Calculated properties

LiHP2O6 [R32, no. 155]; MACE-MPA-0 (machine-learned potential); volume: 7.0 Å³ per atom
MnZnS2 [Cm, no. 8], (010) biaxial strain, ε = -1%; PET-OMat-S (machine-learned potential); volume: 20.9 Å³ per atom
ordered Ga1.5Al0.5O3 [Cm, no. 8]; PBE+D3; volume: 10.5 Å³ per atom
chalcopyrite CuInSe2 [I-42d, no. 122], uniaxial [110] strain of +4.5%; DFT (PBE); volume: 25.8 Å³ per atom [observed: unstrained CuInSe2 (I-42d): volume = 24.24 Å³/atom (diffraction)]
ordered LiTa0.5Nb0.5O3 [Amm2, no. 38]; DFT (PBEsol); volume: 13.8 Å³ per atom
TiVC2 [P4/mmm, no. 123]; r2SCAN meta-GGA; volume: 9.5 Å³ per atom
TiMo3N2 [Imm2, no. 44], (001) biaxial strain, ε = -1%; DFT (PBE); volume: 11.9 Å³ per atom
NiFe [P-6m2, no. 187], uniaxial [1-100] strain of -0.8%; DFT (PBEsol); volume: 10.7 Å³ per atom [observed: unstrained NiFe (P4/mmm): volume = 11.49 Å³/atom (diffraction)]
Ba3ZrHf2O9 [P-3m1, no. 164]; PW91; volume: 14.9 Å³ per atom
Mg2PCl [R3m], +1.2% biaxial strain in the (0001) plane; MACE-MPA-0 (machine-learned potential); volume: 25.8 Å³ per atom
AgCoO2 [P4/mmm, no. 123], under 4 GPa pressure; SevenNet-0 (machine-learned potential) (remark: not the ground state; doubtful: it relaxed to a cell whose proportions differ from the given one's by over 8%); volume: 11.0 Å³ per atom
IrPt3Ni4Si8 [Pm, no. 6], uniaxial [100] strain of +0.8%; SevenNet-0 (machine-learned potential); volume: 13.8 Å³ per atom